DFT results

Crystal & Space group & Case & Functional & Remark & Result & expt. \\
\hline
hafnium zirconium sulfide (HfZrS4) & P2/m & sheet, 3 layers & vdW-DF-cx & doubtful & electron effective mass 0.42 electron masses & - \\
niobium phosphide (NbP) & I41md & (1 1 0)-oriented surface, 4.7 Å film & PBE & - & work function 4.61 eV & - \\
orthorhombic PtSi & Pnma & - & PET-OMat-S (machine-learned potential) & - & volume 15.3 Å³ per atom & volume 14.79 Å³/atom (diffraction) \\
TaIrTe4 & Pmn21 & sheet, 1 layer & r²SCAN+D3(BJ) & - & cleavage energy 0.43 J/m² & - \\
Pt & - & neutral Pt vacancy, 27-atom cell, from the pure elements & GFN1-xTB (tight binding) & - & formation energy -0.33 eV & Pt (fcc, Fm-3m): vacancy formation energy 1.51 eV \\
In2AlPAs2(11-20) & P3m1 & 6.3 Å film & PBEsol+D3 & - & electron affinity 4.61 eV & - \\
ilmenite-type ZnSnO3 & R-3 & In substituting for Sn, 1 in 8 & PBE+D3(BJ) & - & theoretical widest gap near the Fermi level 1.289 eV; theoretical gap between filled and empty levels 0.000 eV & undoped ZnSnO3 (R-3): optical gap 3.7 eV (at an unstated temperature, by optical absorption) \\
strontium lanthanum iron oxide (Sr2LaFeO6) & R-3 & K substituting for Sr, 1 in 6 & PBE & - & net spin moment of the cell 9.991 μB; largest spin moment on one atom 2.415 μB & - \\
sodium lithium hydride (NaLi2H3) & P-3m1 & (10-10)-oriented surface, 5.3 Å film & MACE-MPA-0+D3(BJ) (machine-learned potential) & - & surface energy 0.93 J/m² & - \\
LaIn3 & Pm-3m & (111) surface, 11.1 Å film & PBE & - & mean distance to the nearest neighbour 3.324 Å; distance between the film's outermost nuclei 8.385 Å; shortest distance between two atoms 3.258 Å & - \\
fcc Co(0 0 1) & - & 8.8 Å film & WC & doubtful: it includes the strain energy of another functional's geometry & surface energy 2.90 J/m² & Co (Fm-3m): mean surface energy 2.282 J/m² (high temperature, near melting point) \\
Ge2Se3S & Cm & - & PBE+D3(BJ) & - & theoretical band gap 0.86 eV & - \\
cesium potassium sulfide (CsKS) & F-43m & (1 1 0)-oriented surface, 10.9 Å film & PBE+D3(BJ) & - & ionization energy 3.15 eV & - \\
Al2PAs & R3m & neutral As-site vacancy, under +1.2% of biaxial strain in the (0001) plane ({111} on the underlying cubic axes), 28-atom cell & PBEsol & - & mean outward shift of the defect site's first shell of neighbours -0.255 Å; largest shift of a host atom 0.332 Å & - \\
copper oxide (CuO) & P63mc & - & PBE & - & density of states within about 0.4 eV of the Fermi level 1.120 states/eV per atom & - \\
TiSeTe & - & sheet & PBE & - & theoretical gap between filled and empty levels 0.000 eV & - \\